DFT results

Mg2LaTaO6 (space group R-3) (-1% biaxial strain in the (0001) plane) was studied in PBEsol, where its unit-cell parameter a equals 5.511 angstrom, its lattice constant c equals 14.38 angstrom, its density equals 6.117 g/cm^3, its average nearest-neighbour interatomic distance equals 2.036 angstrom, its minimum first-shell coordination distance d_min of La equals 2.386 angstrom and its first-shell La bond distance (max.) equals 2.386 angstrom.
Within MACE-MPA-0 (machine-learned potential), SnSi5 (space group I-4m2) (-3.6% uniaxial strain along [100]) is found to have an atomic volume of 22.3 Å3/atom.
MgGeSi2P4 (space group I-4) was studied in PET-OMat-S (machine-learned potential), where its lowest optical phonon frequency at Γ (imaginary shown as negative) equals 102.6 cm⁻¹.
Within PBEsol, ordered Cd0.5Hg0.5S (space group No. 115) (-0.75% biaxial strain parallel to (001)) (remark: without LO-TO splitting) is found to have a highest-frequency Γ mode without LO–TO splitting of 282 cm⁻¹.
Ge3Si2 (space group R3m) (+3% biaxial strain in the (100) plane, other dimensions held) was studied in PBEsol (remark: doubtful), where its strain energy per atom equals 22.57 meV atom⁻¹.
Within PET-MAD-S 1.6 (machine-learned potential), wurtzite GaP (space group P63mc) is found to have a G_VRH of 50.42 GPa, a Young's modulus (Voigt–Reuss–Hill average) of 124.9 GPa, an energy per atom referenced to the Pa-3 structure of -178.4 meV atom⁻¹, a Poisson's ratio ν_H in the Hill approximation of 0.239, a calculated Vickers hardness (empirical relation) of 7.613 GPa and a longitudinal sound velocity v_l (polycrystalline) of 5.963 km/s. In experiments on GaP (F-43m), the shear modulus is 56.5 GPa, the Young's modulus is 140 GPa, the Poisson's ratio is 0.244 (isotropic average of measured elastic constants), the Knoop hardness is 9 GPa and the longitudinal speed of sound is 6.3 km/s.
Within PBEsol, Ni3CoGeSi3 (space group No. 6) is found to have a unit-cell parameter a of 5.197 angstrom, a lattice parameter b of 3.258 angstrom, a lattice constant c of 5.688 angstrom, a density of 6.757 g/cm^3, an average nearest-neighbour interatomic distance of 2.273 angstrom and a lattice parameter β (conventional cell) of 90.11 degrees.
A sheet of CrPCl was studied in PBE, where its computed band gap E_g equals 0.82 eV.
Within LDA, famatinite Cu3SbS4 (-1% biaxial strain parallel to (001)) is found to have a mean density of states in a window of roughly ±0.2 eV centred on E_F of 0.198 states/eV per atom.
Within r2SCAN, InNaO (space group P4/mmm) (+2.4% biaxial strain in the (001) plane, other dimensions held) is found to have a mean density of states in a window of roughly ±0.2 eV centred on E_F of 0.205 states/eV per atom and an average Fermi velocity of 5.862 10⁵ m/s.
Within PBEsol, HfZr3N4 (space group C2/m) (+1.2% uniaxial strain along [100]) is found to have a mean density of states in a window of roughly ±0.4 eV centred on E_F of 0.318 states/eV per atom, a strain energy per atom of 1.760 meV atom⁻¹ and a stress along the uniaxial loading direction (positive for tension) of 3.959 GPa.
Within PBE+U, Rb2CaMnF6 (space group P4/mmm) is found to have an atomic volume of 17.2 Å3/atom.
tetragonal cesium superoxide was studied in PBEsol, where its unit-cell parameter a equals 4.323 angstrom, its lattice constant c equals 7.143 angstrom, its density equals 4.102 g/cm^3, its average nearest-neighbour interatomic distance equals 1.860 angstrom, its minimum first-shell coordination distance d_min of Cs equals 2.902 angstrom and its first-shell Cs bond distance (max.) equals 3.129 angstrom. Experiment gives it a = 6.25 Å (C11, CaC2 type, face-centred tetragonal cell) and a density of 3.77 g/cm³ (tetragonal, 298 K).
GaHg2BC2 (space group No. 187) was studied in PBEsol, where its atomic volume equals 15.2 Å3/atom.
ordered In0.75Sc0.25N (space group No. 160) was studied in PBEsol, where its G_VRH equals 49.42 GPa, its Young's modulus (Voigt–Reuss–Hill average) equals 132.5 GPa, its single-crystal elastic constant C11 equals 228.3 GPa, its single-crystal elastic constant C12 equals 107.3 GPa and its single-crystal elastic constant C13 equals 86.02 GPa.
δ3-molybdenum mononitride (-1% biaxial strain parallel to (0001)) was studied in PBE (remark: doubtful: the average over energy may be far from the value at the Fermi level itself, and can even change the other way), where its mean density of states in a window of roughly ±0.4 eV centred on E_F equals 0.416 states/eV per atom.
Within MACE-MPA-0 (machine-learned potential), La2YLuO6 (space group Pm) (remark: without LO-TO splitting) is found to have a highest-frequency Γ mode without LO–TO splitting of 524 cm⁻¹.
ZnPtGe2 (space group No. 164) was studied in PBEsol+SOC, where its DOS(E_F) equals 0.415 states/eV per atom and its average Fermi velocity equals 7.664 10⁵ m/s.
Fe2SbTe (space group P-6m2) was studied in HSE06, where its largest on-site spin moment equals 2.525 Bohr magnetons.
Within PBE, ZrHfCN (space group No. 160) (+2% equibiaxial strain in (0001), other strain components zero) is found to have a mean density of states in a window of roughly ±0.2 eV centred on E_F of 0.253 states/eV per atom, an average Fermi velocity of 8.116 10⁵ m/s, a strain energy per atom of 17.72 meV atom⁻¹ and a mean biaxial stress (tension positive) of 11.05 GPa.
Within PBEsol, ZnS (space group P63mc) (+2% biaxial strain in the (0001) plane) is found to have a computed band gap E_g of 1.87 eV. In the lab, unstrained ZnS (phase not stated) shows a band gap of 3.68 eV (300 K).
Within rigid-ion Morse (force field), ordered MgSn0.5Ge0.5O3 (space group No. 146) (remark: without LO-TO splitting) is found to have a highest-frequency Γ mode without LO–TO splitting of 810 cm⁻¹.
Within LDA, cubic perovskite lead metastannate is found to have a computed band gap E_g of 1.27 eV. In experiments on PbSnO3 (Fd-3m), the band gap is 2.8 eV (powder, UV-vis diffuse reflectance).
Within PBE, Ga3ScMg2O8 (space group No. 8) is found to have an enthalpy of formation of -2.35 eV atom⁻¹.